DFT results

Formula & Space group & System & measured & Method & Calculated band gap [eV] \\
\hline
rock-salt calcium sulfide & - & (001) biaxial strain, ε = +0.75% & unstrained CaS (NaCl type, Fm-3m): band gap 4.43 eV (single crystal, 2 K, indirect, X conduction band to Γ valence band) & PBE0 & 4.18 \\
ReMoS4 & - & sheet & - & PW91 & 0.00 \\
K2 Ni1 O2 & #139 & -3.6% (001) biaxial strain, out-of-plane dimension fixed & - & PW91 & 0.67 \\
TiSiO4 & Cmmm & -2.25% biaxial strain in the (010) plane & - & HSE03 & 2.40 \\
Al1 Ga3 O8 Zn2 & #166 & (0001) biaxial strain, ε = +1.5% & - & PBE0@PBE & 5.20 \\
KBiSn2O6 & Amm2 & - & - & SCAN & 1.50 \\
CrGeTe$_{3}$ (chromium germanium telluride) & - & 2D form & - & HSE03 & 0.85 \\
LiAlF$_{4}$ (lithium tetrafluoroaluminate) & #215 & - & - & GW (G0W0 from PBE) & 11.67 \\
Br5 Co1 Cs3 & #140 & nonmagnetic calculation & - & DFT-PBE & 0.00 \\
TaVO5 & Cm & on the lattice of TaNbO5 & - & GW (G0W0 from PBE) & 3.34 \\
ordered W$_{0.5}$Mo$_{0.5}$O$_{3}$ & #99 & (001) biaxial strain, ε = -1% & - & HSE06@PBE & 1.81 \\
Cs1 Pt2 Se3 & #166 & +1% (0001) biaxial strain, out-of-plane dimension fixed & - & HSE06@PBE & 1.64 \\
InS (indium monosulfide) & #140 & +1.5% [001] uniaxial strain, lateral dimensions fixed & unstrained InS (β, orthorhombic, Pnnm): band gap 2.07 eV (indirect) & HSE06@PBE & 0.86 \\
As1 Br1 W1 & #156 & - & - & PBE+D3(BJ) & 0.00 \\
Cl8 In1 Ta1 & #3 & (010) biaxial strain, ε = +1.5% & - & HSE06@PBE & 4.14 \\
ordered AlTe$_{0.5}$Se$_{0.5}$ & #160 & under +2.25% shear between [11$\bar{2}$0] and [0001] & - & PBE+D3(BJ) & 0.96 \\
CdCl2-type magnesium chloride & - & (0001) biaxial strain, ε = +1.2% & unstrained MgCl2 (R-3m): band gap 7.5 eV (estimated from Cl K X-ray emission and absorption spectra) & LDA (VWN) & 5.03 \\
N1 P1 Y2 & #166 & [1$\bar{1}$00] axis strained uniaxially by -0.8% & - & DFT-PBEsol & 0.00 \\
ordered SrGa$_{1.5}$Al$_{2.5}$ & #3 & - & - & optB88-vdW & 0.00 \\
diamond (carbon) & - & (001) biaxial strain, ε = -1% & unstrained C (diamond, Fd-3m): band gap 5.48 eV (298 K) & DFT-PBE & 4.02 \\
LaYAl2O6 & I-42m & +1.6% uniaxial strain along [100] & - & HSE06@PBE & 5.48 \\
ordered Hf$_{0.5}$Zr$_{0.5}$O$_{2}$ & #11 & under +1.12% shear between [001] and [010] & - & DFT-PBE & 4.23 \\
LaB5C & P4mm & - & - & DFT-PBEsol & 0.00 \\
Ag1 Au1 Mg5 Zn5 & #6 & -1.5% (010) biaxial strain, out-of-plane dimension fixed & - & DFT-PBEsol & 0.00 \\